At the PET-MAD-S 1.6+D3(BJ) (machine-learned potential) level, Ga3B2As5 (space group Imm2) shows a cell volume per atom of 18.4 A^3/atom.
At the SCAN+rVV10 level, TiSnS3Te (space group P3m1) shows a cell volume per atom of 23.2 A^3/atom.
At the PBEsol level, AgSe (space group C2/m) shows a cell volume per atom of 20.6 A^3/atom.
At the MACE-MPA-0 (machine-learned potential) level, Ba3Mg3Sb2AsH3 (space group R3) shows a cell volume per atom of 24.7 A^3/atom.
According to r²SCAN, CdSnF6 (space group P312) has a cell volume per atom of 14.6 A^3/atom. Measurements on CdSnF6 (R-3) find a volume of 15.06 Å³/atom (diffraction).
According to vdW-DF2, SrPb4Se2S3 (space group Immm) has a cell volume per atom of 30.8 A^3/atom.
According to PBEsol, Nb2PtAl3 (space group P63/mmc) has a cell volume per atom of 15.4 A^3/atom.
According to r²SCAN, Nb4CuAl (space group I422) has a cell volume per atom of 16.7 A^3/atom.
At the r²SCAN level, Sc2AlGa (space group P4/mmm) shows a cell volume per atom of 18.9 A^3/atom.
According to HSE06, CdSnAsSb (space group Cm) has a cell volume per atom of 31.7 A^3/atom.
At the SevenNet-l3i5 (machine-learned potential) level, La2NiZn (space group Amm2) (remark: doubtful: it relaxed to a cell whose proportions differ from the given one's by over 8%) shows a cell volume per atom of 25.2 A^3/atom.
According to HSE06, L12 PtNi3 (space group Pm-3m) (-1% biaxial strain in the (110) plane) (remark: doubtful: the cell isn't fully relaxed) has a cell volume per atom of 12.6 A^3/atom.